Calculated properties

formula  space group  system  theory  remark  result  experimental value
ordered ZnS₀.₅Se₀.₂₅Te₀.₂₅  No. 6  -  PBE  -  CBM effective mass 0.13 m0  -
BiSbSe₂Te  -  two-dimensional structure, 180°-twisted bilayer, Se-on-Te stacking  LDA  -  electron affinity (EA) 4.92 eV  -
orthorhombic SnS  No. 62  -  rev-vdW-DF2  -  V/N 24.6 Å^3/atom  volume 24.54 Å³/atom (diffraction)
SrMgZnN₂  No. 10  superlattice period 1 + 1  HSE06@PBE  -  theoretical E_gap 2.14 eV  -
MnP-type PdSi  No. 62  -  PBEsol  doubtful: the average over energy may be far from the value at the Fermi level itself, and can even change the other way  density of electronic states g(E) within roughly 0.4 eV on either side of the Fermi level 0.263 states/eV per atom  -
CsSnClIBr  No. 123  superlattice period 1 + 1  r²SCAN  -  hole effective mass mh* harmonically averaged over directions 0.049 m0  -
NbMoNi₆  No. 11  superlattice period 2 + 2  PW91  -  formation enthalpy -0.22 eV per atom  -
ZrSnGeSiO₈  No. 6  superlattice period 2 + 2  PBEsol  -  hole effective mass mh* harmonically averaged over directions 1.697 m0  -